First-principles data

FeVO4 (space group Cc) was studied in r2SCAN+U, where its atomic volume equals 22.0 Å³/atom. In the lab, FeVO4 (Cmcm) shows a volume of 11.86 Å³/atom (diffraction).
pyroxene CaMnGe2O6 was studied in r2SCAN+U, where its net magnetization equals 0.00 μB/atom.